First-principles data

## Sc₂BeBS (No. 187)
r2SCAN results
calculated energy gap: 0.00 eV

## cubic perovskite BaNbO₃
r2SCAN, for the best-conducting or the mean polarisation results
lowest plasmon energy for the most conductive or the average polarisation: 2.12 eV

## InSnTe (R-3m)
r2SCAN+rVV10 results
net spin moment: 0.00 μ_B/atom

## Na4BaAs2 (R-3m)
a fit to the RPA's screening (on r2SCAN's bands) results
range-separation parameter: 1.05 Å⁻¹

## Tl₂O (thallous oxide) (No. 164)
r2SCAN results
V/N: 24.0 Å³ per atom
experiment: Tl2O (R-3m): volume = 22.51 Å³/atom (diffraction)

## LuBO₃ (lutetium borate) (No. 146)
HSE06 results
calculated energy gap: 5.95 eV

## PdHg4 (Im-3m)
r2SCAN results
net spin moment: 0.00 μ_B/atom

## intermetallic Ta₃ReTc₂ (No. 164)
r2SCAN results
phonon-limited resistivity at 300 K along the most conductive direction (r2SCAN): 3.85 μΩ·cm
r2SCAN electrical resistivity anisotropy ratio (max/min): 1.01
ρ_ph(77 K) from Ziman's formula with r2SCAN: 0.48 μΩ·cm
temperature coefficient of resistivity (TCR) due to electron-phonon scattering at 300 K, calculated with r2SCAN: 0.37 % per K
r2SCAN Drude scattering time τ at 300 K: 47.3 fs
Drude plasma frequency calculated with r2SCAN: 5.17 eV

## Sn4Sb3 (R-3m)
r2SCAN+rVV10 results
calculated density: 6.87 g/cm^3
formation energy with respect to competing phases: 6 meV atom⁻¹
energy of cohesion: 3.19 eV per atom
total density of states (TDOS) at E_F: 0.31 per eV per atom

## lithium magnesium arsenide (Li₂MgAs) (No. 216)
PBE results
V/N: 18.0 Å³ per atom

## Mg3ZnO4 (I4/mmm), gap: HSE06, wavelength: 589, thickness: 500
an independent-particle absorption spectrum (r2SCAN, shifted to HSE06's gap) results
calculated absorption onset offset E_onset − E_g: 1.07 eV
polarization anisotropy of the absorption onset: 0.00 eV
α at λ = 589 nm: 0.00 per μm
photovoltaic efficiency limit for an absorber thickness of 500 nm: 0.0 %
optical constant n at 589 nm: 1.81
refractive-index anisotropy at 589 nm: 0.015

## lithium calcium niobium nitride (LiCa₃NbN₄) (No. 2)
an optimally tuned hybrid with spin-orbit coupling results
calculated energy gap: 3.32 eV

## cesium lead lanthanum telluride (CsPb₃LaTe₅) (No. 160)
HSE06 results
calculated minimum direct energy gap: 2.04 eV

## Th4C3N (Pm-3m)
r2SCAN with the coupling to phonons results
electronic heat capacity coefficient γ_el (r2SCAN functional): 12.21 mJ/(mol K²)

## CuSCN (copper thiocyanate) (No. 186)
r2SCAN results
remark: without LO-TO splitting
highest phonon wavenumber at q = 0 (without LO–TO splitting): 2204 1/cm
experiment: CuSCN (3-layer polytype, R3m): highest zone-centre phonon = 2173 cm⁻¹ (powder, Raman)

## CaTeCl₆ (No. 148)
DD-r2SCANH with spin-orbit coupling results
calculated energy gap: 4.35 eV